{"formula": "B3Ba5BrO9", "sg": "P21", "xc": "r²SCAN+U ΔSCF, scaled to measurement", "est. first 4f-to-5d transition energy of Ce(III) in absorption [eV]": 3.29}
{"formula": "CaCu7O12", "sg": "Im-3", "case": "(110) face", "xc": "r2SCAN meta-GGA", "surface formation energy [J m⁻²]": 1.07}
{"formula": "AuCu", "sg": "C2/m", "xc": "r2SCAN meta-GGA", "ΔEf [eV atom⁻¹]": -0.03, "experiment": "AuCu (AuCu I, P4/mmm): formation enthalpy = -17.9 kJ/mol, or -0.0929 eV/atom (298 K)"}
{"formula": "Au3CuHf4", "sg": "Pmm2", "case": "(111) face", "xc": "DFT (PBEsol)", "surface formation energy [J m⁻²]": 1.98}
{"formula": "FLiMgO", "sg": "P4/nmm", "xc": "HSE06 hybrid DFT", "theoretical Eg [eV]": 7.33}
{"formula": "NaLiCd2Al2F12", "sg": "P312", "xc": "r²SCAN+rVV10", "volumetric mass density [g/cc]": 4.19, "E_coh [eV atom⁻¹]": 4.56}
{"formula": "CHf2N2Zr", "sg": "P63/mmc", "xc": "r2SCAN meta-GGA", "magnetization M [Bohr magnetons per atom]": 0.00}
{"formula": "As2ClO10Pr5", "sg": "C2/m", "xc": "HSE06 hybrid DFT", "remark": "4f levels left out", "theoretical Eg [eV]": 4.43}
{"formula": "Cu2KLaS6Sb2", "sg": "Pmn21", "xc": "an optimally tuned hybrid with spin-orbit coupling", "theoretical Eg [eV]": 1.86}
{"formula": "Li2VSiO5", "sg": "P4/nmm", "xc": "HSE06 hybrid DFT", "theoretical Eg [eV]": 3.99}
{"formula": "TlDyP2Se6", "sg": "P21", "xc": "HSE06 hybrid DFT", "remark": "4f levels left out", "theoretical Eg [eV]": 2.06, "experiment": "band gap = 2.03 eV (powder, diffuse reflectance)"}
{"formula": "AlCo4Ni4Pt", "sg": "Cmmm", "xc": "r2SCAN meta-GGA", "energy gain of the FM state over the most stable alternative spin configuration [meV per magnetic atom]": 9}
{"formula": "AlBiO3", "sg": "I4/m", "xc": "r2SCAN meta-GGA", "theoretical minimum direct energy gap [eV]": 2.68}
{"formula": "CNYZr", "sg": "P4/mmm", "xc": "r2SCAN meta-GGA", "bulk modulus [GPa]": 197}
{"formula": "KLiO", "sg": "P4/nmm", "xc": "HSE06 hybrid DFT", "theoretical Eg [eV]": 4.80}
{"formula": "Ba2F2S3Si", "sg": "Pnma", "case": "(011) face", "xc": "r²SCAN+rVV10", "surface formation energy [J m⁻²]": 0.51}